Computed values

| Compound | Space group | System | Theory | Remark | Result |
|---|---|---|---|---|---|
| Zn6VO4(PO4)3 | P1 | vanadium-site osmium (Os_V) | the study of a defect (r2SCAN, along one configuration coordinate) | - | width of the defect's emission band at half its height, at 300 K 0.75 eV; defect's Huang-Rhys factor 41.8 |
| LiSc3Se4 | I4/mmm | (100) surface plane | r²SCAN | - | adsorption energy of whole NH3 in r2SCAN -0.95 eV |
| PdPt8Sn7S8 | P1 | - | r²SCAN | - | bulk modulus 126 GPa |
| Sr2ScCrAsO3 | P4/nmm | - | r²SCAN | - | net magnetic moment 0.00 μB/atom |
| DyBiSe3 | Pnma | - | HSE06 | 4f levels left out | calculated band gap 1.79 eV |
| NiCu6 | R-3m | - | r²SCAN | - | formation energy 0.05 eV/atom |
| CaAl(HPO4)(PO4)·2H2O | P21 | - | r2SCAN+rVV10 | - | density 2.38 g/cm³; energy above competing phases 35 meV/atom; cohesive energy 5.01 eV/atom |
| Nb4InC2As | P-6m2 | - | r²SCAN | - | volume 15.1 Å³/atom |
| GaAl2P3 | Cc | - | the study of doping limits (r2SCAN, against HSE06's band edges) | - | n-type doping limit below the conduction-band bottom -0.58 eV; p-type doping limit above the valence-band top -0.19 eV; higher doping limit -0.19 eV |
| ZrTiN | Pmmn | - | r²SCAN | - | net magnetic moment 0.00 μB/atom |
| TlPt2S3 | P-3m1 | - | r2SCAN+rVV10 | - | volume 21.3 Å³/atom |
| θ-copper dialuminide | I4/mcm | neutral copper monovacancy (VCu) | r²SCAN | - | change of the net moment by a vacancy 0.00 μB |
| Ta2RhAl3 | P63/mmc | - | r²SCAN | - | volume 15.2 Å³/atom |
| Ba2S3 | I41md | - | HSEsol | - | volume 27.8 Å³/atom |
| Ta3Ga2N | P4132 | (310) surface plane | r²SCAN | - | work function 4.16 eV |
| Zn2GeSiN4 | P21 | - | a hybrid's calculation of manganese's light (HSE06 ΔSCF on r2SCAN+U's structure, scaled to measurement) | - | energy of Mn²⁺'s emission 2.07 eV |
| CaYIn6 | P4/mmm | - | r²SCAN | - | surface energy of the lowest termination of the easiest face 0.39 J/m²; work function of the lowest termination of the easiest face 4.15 eV |
| CuIn2PS2 | I-4m2 | - | DD-r2SCANH with spin-orbit coupling | - | calculated band gap 0.86 eV |
| Y3In5 | Cmcm | (111) surface plane | r²SCAN | on (111), next to In and Y | energy of N2's fragments side by side in r2SCAN -1.63 eV |
| Hf4C3N | R-3m | dilute Li solute | r²SCAN | - | heat of solution of Li 0.82 eV; heat of solution of Li at saturation 1.38 eV; change of volume by one atom of Li -1.4 Å³ |
| TiNb3O6 | R-3 | neutral oxygen monovacancy (VO), O-rich chemical potentials | r²SCAN | - | formation energy 5.87 eV |
| double perovskite barium lutetium tantalate | - | - | r²SCAN | no self-trapped carrier was found | electron self-trapping energy 0.00 eV |
| ScNi4P3 | Amm2 | - | r²SCAN | - | volume 12.6 Å³/atom |
| Ba24Si7O36(AsO4) | I-4m2 | - | r2SCAN0 | - | density 5.84 g/cm³; energy above competing phases 32 meV/atom |